Computed values

Calculations on Ga3AsS3 (space group Cm, no. 8) with r²SCAN yield a static dielectric constant of 10.

Calculations on MgCd2ZnO4 (space group Imma, no. 74) with r²SCAN yield a static dielectric constant of 18.

With r²SCAN, we obtain for Y2MoO3(SeO3)3 (space group P-1, no. 2) a static dielectric constant of 11.

With r²SCAN and HSE06, we obtain for Ag(O2)F (space group C2221, no. 20) a static dielectric constant of 8.

With r²SCAN, we obtain for In2Ga4O9 (space group P-3c1, no. 165) a static dielectric constant of 15.

With r²SCAN, we obtain for MgAl2O4 (magnesium aluminium oxide) (space group P3m1, no. 156) a static dielectric constant of 8. Experimentally, MgAl2O4 (Fd-3m) has a static permittivity of 7.9 (polycrystal, 96.6% dense, 295 K, Hakki-Coleman microwave resonator).

Calculations on Zn5SeS4 (space group I-4m2, no. 119) with r²SCAN yield a static dielectric constant of 9.

With r²SCAN and HSE06, we obtain for Zn2MnPd2O8 (space group C2/m, no. 12) a static dielectric constant of 13.

Calculations on Na2BeB2O5 (space group C2/c, no. 15) with r²SCAN yield a static dielectric constant of 6.

Calculations on PrCuSe2 (space group P21/c, no. 14) with r²SCAN yield a static dielectric constant of 20.

Calculations on CaMgNiF6 (space group P-31c, no. 163) with r²SCAN+U and HSE06 yield a static dielectric constant of 6.

Calculations on cubic indium zinc sulfide (space group Fd-3m, no. 227) with r²SCAN yield a static dielectric constant of 13.